With HSE06@PBE, we obtain for TaNbSb2O10 (space group Pm) a calculated electronic band gap of 2.59 eV.

Calculations on BaSrCd$_4$Si$_4$ (space group Cm, No. 8) with PBE+D3 yield a calculated electronic band gap of 0.00 eV.

Calculations on Ba$_2$ZrSnO$_6$ (space group P4/mmm, No. 123) ((001) biaxial strain, ε = +1%) with HSE06@PBE yield a calculated electronic band gap of 3.86 eV. In the lab, unstrained BaZr0.5Sn0.5O3 (alloy, Pm-3m) shows a band gap of 4.2 eV (UV-vis diffuse reflectance at room temperature).

With HSE06@PBE, we obtain for GeSi3 (space group R3m) a calculated electronic band gap of 1.06 eV.

With PBE+D3(BJ), we obtain for PtSSe (space group C2/m, No. 12) (uniaxial ε_[001] = -1.5%, ε$_⊥$ = 0) a calculated electronic band gap of 0.00 eV.

With B3LYP, we obtain for MgLaYO4 (space group I4mm) (at 6 GPa) a calculated electronic band gap of 4.59 eV.

Calculations on Sr$_2$Pb$_2$O$_3$S (space group Fmm2, No. 42) ((001) biaxial strain, ε = +1.6%) with HSE06@PBE yield a calculated electronic band gap of 1.09 eV.

With HSE06@PBE, we obtain for LiCs$_3$BrICl$_2$ (space group P4/mmm, No. 123) a calculated electronic band gap of 4.44 eV.

Calculations on Cd$_2$SeTe (space group P$\bar{4}$m2, No. 115) with GW (G0W0 from PBEsol) yield a calculated electronic band gap of 1.03 eV.

Calculations on HfTi$_3$Si$_2$Ge$_2$ (space group Pm, No. 6) (under 3 GPa) with DFT (PBE) yield a calculated electronic band gap of 0.00 eV.

With GW (G0W0 from PBEsol), we obtain for cubic BaZrO$_3$ (space group Pm$\bar{3}$m, No. 221) (under uniaxial strain of +2.25% in the [001] direction) a calculated electronic band gap of 4.63 eV. In experiments on unstrained BaZrO3 (Pm-3m), the band gap is 5.1 eV (powder, UV-vis diffuse reflectance).

Calculations on MgCd3Zn4O8 (space group P3m1) (-0.5% uniaxial strain along [0001]) with DFT (PBE) (remark: doubtful: the gap is so narrow that the bands may be crossed or inverted) yield a calculated electronic band gap of 0.03 eV.

With RPBE, we obtain for Ni4SiGe (space group P-6m2) a calculated electronic band gap of 0.00 eV.

With MS2, we obtain for Ge2InScTe5 (space group P3m1) a calculated electronic band gap of 0.00 eV.

Calculations on ScGaAl$_2$N$_4$ (space group P$\bar{4}$2m, No. 111) with PBE0 yield a calculated electronic band gap of 5.08 eV.

Calculations on LaPb$_2$TaO$_6$ (space group Amm2, No. 38) with HSE06 hybrid DFT yield a calculated electronic band gap of 3.86 eV.

With DFT (PBE), we obtain for Sc2InN3 (space group P-3m1) a calculated electronic band gap of 1.06 eV.

With DFT (PBEsol), we obtain for SnGe$_5$Si$_2$ (space group P3m1, No. 156) (under uniaxial strain of -1% in the [0001] direction) a calculated electronic band gap of 0.00 eV.

With HSE06@PBE, we obtain for CsRbCd2F6 (space group Fm-3m) (+1% uniaxial strain along [111]) a calculated electronic band gap of 5.09 eV.

Calculations on LuInGa$_2$O$_6$ (space group P$\bar{3}$m1, No. 164) (in the ScInGa$_2$O$_6$ lattice) with HSEsol yield a calculated electronic band gap of 3.79 eV.

With PW91, we obtain for a sheet of CdI2 a calculated electronic band gap of 2.47 eV.

With B3LYP, we obtain for Li$_2$SO$_4$ (space group Fddd, No. 70) a calculated electronic band gap of 8.49 eV.

With LDA (VWN), we obtain for 1T-HfSe$_2$ (space group P$\bar{3}$m1, No. 164) (remark: doubtful: the gap is so narrow that the bands may be crossed or inverted) a calculated electronic band gap of 0.14 eV. Measurements on it find a band gap of 1.1 eV.

With vdW-DF-cx, we obtain for α-MgCl$_2$ a calculated electronic band gap of 5.60 eV. As measured, MgCl2 (R-3m) has a band gap of 9.2 eV.